Simulation summary

Within DFT-r2SCAN, Sr2Lu2O5 (strontium lutetium oxide) (P21/m, #11) is found to have a total magnetic moment per atom of 0.00 μ_B/atom.
Within r²SCAN+U, the (10-11) face of NiAs-type MnO is found to have a specific surface energy of 1.12 J m-2.
Ca8CoBi3N3 (calcium cobalt bismuth nitride) (P4/mmm, #123) was studied in r²SCAN+rVV10 (remark: the magnetic order is undecided), where its total magnetic moment per atom equals 0.00 μ_B/atom.
WMnCo2 (Cmcm) (no spin) was studied in DFT-r2SCAN, where its ρ_calc equals 12.82 g/cm^3, its E_coh equals 4.84 eV per atom and its N(E_F) equals 0.656 per eV per atom.
Within DFT-r2SCAN, SiO2 (C2/m, #12) (non-spin-polarized) is found to have a volume of 15.8 Å³/atom. As measured, SiO2 (P3121) has a volume of 12.62 Å³/atom (diffraction).
Within DFT-r2SCAN, SrZr3CS5 (Cmcm) is found to have a formation energy per atom of -1.70 eV per atom.
Cu2Hg2SnSe5 (copper mercury tin selenide) (P1, #1) was studied in r²SCAN+rVV10, where its ρ_calc equals 6.71 g/cm^3, its energy relative to competing phases equals 130 meV/atom and its E_coh equals 2.85 eV per atom.
Within r²SCAN+U, Cu2Co3O4 (copper cobalt oxide) (R-3m, #166) is found to have a volume of 11.1 Å³/atom.
BC2N (R3m, #160) was studied in DFT-r2SCAN, where its bulk modulus B equals 408 GPa. As measured, BC2N (cubic) has a bulk modulus of 282 GPa (298 K, extrapolated to zero pressure, X-ray diffraction compression).
ScNi2Al2Si (Pmmn) (temperature: 1600) was studied in PET-MAD, by classical dynamics at 300 K, where its linear expansion coefficient α at room temperature from uMLIP molecular dynamics equals 13.8 ppm/K.
Within r²SCAN+rVV10, Reuss's bound at 300 K, Na19Sm13Bi8O40 (P1) is found to have a Reuss bulk modulus K_R at room temperature (r2SCAN) of 67.0 GPa.
NbNi3Se5 (niobium nickel selenide) (C2/m, #12) was studied in r²SCAN+rVV10, where its ρ_calc equals 6.88 g/cm^3, its energy relative to competing phases equals 64 meV/atom, its E_coh equals 4.41 eV per atom and its N(E_F) equals 0.27 per eV per atom.